Computed values

## Fe₄Zn₃, slab cut parallel to the (001) plane, approx. thickness: 10 Å, orientation: {100} (parent cubic basis), substitution: Ag for outermost Zn
DFT (LDA) results
magnetic moment: 1.29 μB per atom

## Co₄Ga₃Ge in P4/mmm, (110) slab, film thickness 4.0 Å
HSE12 results
magnetic moment: 0.82 μB per atom

## rock salt neptunium monosulfide
MVS results
magnetic moment: 1.75 μB per atom

## GeIrMnTi in F4̄3m, (110) slab, film thickness 6.3 Å
DFT (PBEsol) results
magnetic moment: 0.44 μB per atom

## A-type holmia
HISS results
remark: not the ground state
magnetic moment: 1.60 μB per atom

## AuCNi₃ in R3̄m
DFT (PBEsol) results
magnetic moment: 0.10 μB per atom

## Co5Ag3 in Imm2, (100) surface, 3.9 Å film
DFT (PBEsol) results
magnetic moment: 1.13 μB per atom

## Ni₃Pd in C2/m, (010) slab, film thickness 6.4 Å
DFT (LDA) results
magnetic moment: 0.60 μB per atom

## NdNi₂P₂ in I4/mmm, (100) slab, film thickness 3.9 Å
DFT (r2SCAN) results
magnetic moment: 0.73 μB per atom

## HfS₆VZr in Cm, freestanding sheet, number of layers: 2
DFT (LDA) results
magnetic moment: 0.11 μB per atom

## CrCu₈ in I4/mmm, (001) slab, film thickness 3.6 Å
hybrid DFT (HSE06) results
magnetic moment: 0.51 μB per atom

## L12 Ni3Fe in Pm-3m
DFT (PBEsol) results
magnetic moment: 1.18 μB per atom
measured: saturation moment per atom = 1.183 μB (magnetic induction)

## CoCu₈ in I4/mmm, (100) slab, film thickness 11.3 Å
DFT (r2SCAN) results
magnetic moment: 0.20 μB per atom

## LaCrOSe2 in C2/m, (010) surface, 7.7 Å film
DFT (LDA) results
magnetic moment: 0.70 μB per atom

## CoGeW in P6̄2m, (101̄0) slab, film thickness 5.2 Å
DFT (r2SCAN) results
magnetic moment: 0.58 μB per atom

## CoSi₂TaZr in I4̄m2, (100) slab, film thickness 3.8 Å
hybrid DFT (HSE06) results
magnetic moment: 0.36 μB per atom

## dipotassium hexabromoosmate in C2/m, (001) slab, film thickness 5.9 Å
HSE12 results
magnetic moment: 0.22 μB per atom

## elemental iron in Fm3̄m, (001) slab, film thickness 3.4 Å
DFT (PBEsol) results
remark: doubtful
magnetic moment: 2.70 μB per atom

## rhombohedral chromic chloride in R3̄, freestanding sheet, 1 ML
rev-vdW-DF2 results
magnetic moment: 0.75 μB per atom

## Co₃Mo in Pmmn, (100) slab, film thickness 8.0 Å
r²SCAN+rVV10 results
remark: doubtful
magnetic moment: 0.70 μB per atom

## YIr2O6 in P-31m
DFT (PBEsol) results
remark: not the ground state
magnetic moment: 0.32 μB per atom

## TiMn7In in Imm2
DFT (r2SCAN) results
remark: doubtful
magnetic moment: 0.46 μB per atom

## Ca₇O₁₂Ru₂Zn in R32
DFT (r2SCAN) results
magnetic moment: 0.18 μB per atom

## CoRh₄ in C2/m, (100) slab, film thickness 11.4 Å
PBEsol+SOC results
magnetic moment: 0.42 μB per atom

## CoI₂O₆ in P2₁
DFT (r2SCAN) results
magnetic moment: 0.33 μB per atom

## GdNiAl in P-62m
hybrid DFT (HSE06) results
magnetic moment: 2.45 μB per atom

## SrLaNiO4 in I4mm, (100) surface, 3.8 Å film
HSE12 results
magnetic moment: 0.14 μB per atom

## chromous bromide in P4₂/mnm, (001) slab, film thickness 3.7 Å
r²SCAN+SOC results
magnetic moment: 1.33 μB per atom

## Mn2NiO8 in P-3, sheet, 1 layer
rVV10 results
magnetic moment: 0.18 μB per atom

## Ag₂Al₃Fe₂GaRh₈ in I4/mmm
DFT (r2SCAN) results
magnetic moment: 0.60 μB per atom

## L21 AlMn₂Ti, (110) slab, film thickness 6.2 Å
DFT (r2SCAN) results
remark: doubtful
magnetic moment: 1.27 μB per atom

## As₂Co₂CuO₈ in P1̄, (001) slab, film thickness 18.7 Å
DFT (r2SCAN) results
magnetic moment: 0.54 μB per atom